Calculated properties

B20 CoSi (at 1.5 GPa) was studied in PET-OMAD-S (machine-learned potential) (remark: without LO-TO splitting), where its ω_max(Γ) equals 440 cm⁻¹. In experiments on CoSi (P213) at ambient pressure, the highest zone-centre phonon is 420 cm⁻¹ (single crystal, infrared reflectivity).

Within PBEsol, cubic LiMgRhSn (space group F4̄3m) (remark: without LO-TO splitting) is found to have an ω_max(Γ) of 372 cm⁻¹.